Simulation summary

Formula; Symmetry; System; Method; Remark; Result; experiment
rock-salt GaTe; Fm-3m; -; PET-OMAD-S (machine-learned potential); -; V/N 24.3 Å3/atom; GaTe (C2/m): volume 29.94 Å³/atom (diffraction)
wurtzite BeO; No. 186; -; r2SCAN; -; "density 3.019 g/cm³; ⟨d_NN⟩ 1.645 Å; a-axis length 2.694 Å; c 4.376 Å; shortest Be–X distance (X any atom) 1.645 Å"; density 3 g/cm³ (fiber), a = 2.698, c = 4.377 Å (bromellite (zincite type), 299 K, X-ray diffraction)
Mg₃Zn₅S₇Se; No. 156; -; r2SCAN; without LO-TO splitting; highest optical phonon frequency at Γ 421 cm⁻¹; -
Mg₄Cu₃Ga; No. 123; with the lattice vectors of Mg₄Au₃Ga; HSE06; doubtful; density of electronic states g(E) within roughly 0.2 eV on either side of the Fermi level 0.311 states/eV per atom; -